First-principles data

crystal, space group, system, observed, functional, remark, result
zirconium iron nickel arsenide (Zr4FeNiAs2), Pm, -, -, MS2, -, D(E) averaged from about 0.2 eV below to about 0.2 eV above E_F 0.762 states/eV per atom
NiSe2 (nickel diselenide), C2/m, "biaxial ε_∥ = +2.4%, (001) plane", -, r2SCAN+rVV10, -, D(E) averaged from about 0.2 eV below to about 0.2 eV above E_F 0.537 states/eV per atom
Ba2AlNbO6, Fm-3m, +1% biaxial strain in the (111) plane, -, LAK, doubtful: the result may have an error that comes from the set-up or the analysis, harmonic average of the effective mass of holes over crystal directions 1.359 m₀
intermetallic Ta6WPd, I4/mmm, -, -, r²SCAN, -, cell volume per atom 17.3 Å3/atom
intermetallic Mn4CoIr3, I4/mmm, -, -, GGA-PBEsol, -, cell volume per atom 13.0 Å3/atom
AuNiS2, P63/mmc, -, -, PET-OMat-S (machine-learned potential), -, arithmetic mean of the Voigt and Reuss shear moduli 26.60 GPa; Young's modulus (Voigt–Reuss–Hill average) 72.37 GPa; relative energy vs. the C2/c polymorph -28.73 meV/atom; ν (Hill average) 0.360; isotropic aggregate V_P 4.038 km/s; S-wave velocity of the polycrystalline material 1.886 km/s
intermetallic Sn3CoNi12, P4/mmm, -, -, GGA-PBEsol, -, calculated energy band gap 0.00 eV
Pb4STe3, R-3m, +1.5% biaxial strain in the (0001) plane, -, GGA-PBEsol, -, cell volume per atom 31.7 Å3/atom
Hf4BP3, Pm-3m, -, -, revTPSS, -, D(E) averaged from about 0.2 eV below to about 0.2 eV above E_F 0.328 states/eV per atom
intermetallic Mn2Fe3Al4, P-3m1, external pressure of 12 GPa, -, HSE, -, magnetization M 1.64 μB/atom
calcium gallium oxide (Ca2Ga2O5), Ima2, "biaxial ε_∥ = -2%, (001) plane", -, HSE, -, calculated E_g (direct) 4.306 eV
copper manganese oxide (CuMnO2), P-1, "ε = +1% along [100], all other strain components zero", -, r²SCAN, -, magnetization M 0.00 μB/atom
CrB-type tungsten monoboride, -, +0.8% uniaxial strain parallel to [010], "WB (Cmcm): a = 3.135, b = 8.454, c = 3.066 Å (on the paper's own axes); unstrained WB (β, Cmcm): density 16 g/cm³", r²SCAN, -, unit-cell parameter a 3.153 Å; unit cell dimension b 8.517 Å; lattice constant c 3.090 Å; ρ_calc 15.58 g/cc; ⟨d_NN⟩ 2.091 Å; shortest W–neighbor distance in the first coordination shell 2.319 Å
C5H4N2O3S2, P-1, at 1 GPa, -, r2SCAN-L, -, calculated E_g (direct) 2.335 eV
intermetallic Fe5Pt4Co, P4/mmm, -, -, GGA-PBEsol, -, D(E) averaged from about 0.2 eV below to about 0.2 eV above E_F 0.774 states/eV per atom; spin polarisation of the electronic states near the Fermi level -46.35 %; arithmetic mean of the Voigt and Reuss shear moduli 103.9 GPa; Young's modulus (Voigt–Reuss–Hill average) 270.5 GPa; stiffness matrix element C11 412.3 GPa; stiffness matrix element C12 94.28 GPa
zirconium nickel silicide (Zr2NiSi), Amm2, -, -, PET-MAD-S 1.6 (machine-learned potential), -, energy relative to the Pmma ordering -92.52 meV/atom
IrPtNi2Al4, I4mm, -1.5% uniaxial strain along [110], -, HSE12s+SOC, -, D(E) averaged from about 0.2 eV below to about 0.2 eV above E_F 0.285 states/eV per atom
hafnium titanium zirconium silicide (HfTiZr4Si4), P4/m, "biaxial ε_∥ = -2%, (001) plane", -, r²SCAN, -, cell volume per atom 17.7 Å3/atom
AlB2-type zirconium boride, P6/mmm, -2% uniaxial strain parallel to [0001], -, r²SCAN, -, mean ε_trans 0.400 %
TaMoNiAl, F-43m, -, -, r2SCAN+rVV10, -, cell volume per atom 14.6 Å3/atom
Fe2Si8As3P5, P1, P1 order with 47% unlike pairs, -, MS0, -, calculated energy band gap 1.41 eV
C5FeO5, C2/c, at 1 GPa, -, rVV10, doubtful: two programs disagree under rVV10, electron effective mass 4.45 m₀
intermetallic Ru8Al, I4/mmm, -, -, GGA-PBEsol, -, D(E) averaged from about 0.2 eV below to about 0.2 eV above E_F 1.547 states/eV per atom
Ag2CdSiTe4, Aem2, -, -, r²SCAN, -, cell volume per atom 31.9 Å3/atom